We ran EV93 on a neutral Zn interstitial in Mg3ZnO4 (C2/m) (32-atom cell) and found that its calculated widest DOS gap near the Fermi level EF is 2.134 eV and its calculated energy gap between occupied and unoccupied states is 1.039 eV.

We ran optB88-vdW on a neutral manganese-site vacancy in Mn2FeC6N6 (P-31m, no. 162) (30-atom cell) and found that its total magnetization of the cell is 3 μ_B and its maximum local spin moment is 4.390 μ_B.

We ran HSE on In4Al3Sb7 (Imm2) and found that its calculated widest DOS gap near the Fermi level EF is 1.022 eV and its calculated energy gap between occupied and unoccupied states is 1.022 eV.

When neutral palladium on the magnesium site (site 4 of 4) in Mg3Pd (P63cm, no. 185) (24-atom cell, Pd-rich) is calculated with r²SCAN, the formation enthalpy is -1.1 eV.

When indium incorporated on the platinum sublattice in B20 PtAl (1 in 16) is calculated with HSE, the density of electronic states g(E) within roughly 0.4 eV on either side of the Fermi level is 0.151 states/eV per atom.

We ran HSE on the (111) surface of Mg6In2N (Fm-3m) (10.2 Å film) and found that its calculated band gap Eg is 0.0 eV.

We ran HSEsol on Mg8La (110) (I4/mmm, no. 139) (6.8 Å film) (remark: doubtful: it includes the strain energy of another functional's geometry) and found that its specific surface energy is 0.8 J/m2.

When Ni3Ag3Sn2 (R-3m, no. 166) is calculated with r²SCAN, the cell parameter a is 4.348 Å, the cell parameter along the c axis is 23.47 Å, the density is 9.554 g/cm³, the ⟨dNN⟩ is 2.614 Å and the shortest interatomic distance is 2.511 Å.

When InNbO4 (C2/c, no. 15) is calculated with MACE-MPA-0 (machine-learned potential), the volume per atom is 12 Å3/atom. In the lab, InNbO4 (P2/c) shows a volume of 11.96 Å³/atom (diffraction).

When Rh3Si (101) (I4/mcm, no. 140) (10.8 Å film) is calculated with DFT-LDA, the work function is 5.2 eV.

When HfNb2WN2 (P4mm, no. 99) is calculated with mBEEF, the density of electronic states g(E) within roughly 0.4 eV on either side of the Fermi level is 0.661 states/eV per atom.

When Co4Ga3Ge (P4/mmm, no. 123) is calculated with r²SCAN, the density of electronic states g(E) within roughly 0.4 eV on either side of the Fermi level is 0.434 states/eV per atom and the maximum local spin moment is 0.775 μ_B.

When TaMoO4 (110) (I41md, no. 109) (4.9 Å film) is calculated with HSE (remark: doubtful: it includes the strain energy of another functional's geometry), the specific surface energy is 1.4 J/m2.

We ran r²SCAN on neutral tellurium on the iridium site in La4IrPdTe2 (P2/m, no. 10) (32-atom cell) and found that its average outward movement of the atoms coordinating the defect site is 0.278 Å and its largest displacement of a host atom is 0.294 Å.

We ran r2SCAN+D3(BJ) on zinc incorporated on the boron sublattice (next to 2 N) in B5N2P2As (I-4m2, no. 119) (1 in 25) and found that its ΔE_sub is 0.4 eV.

We ran SG4 on CaRh2GaGe (100) (I4mm, no. 107) (8.3 Å film) and found that its work function is 4.0 eV.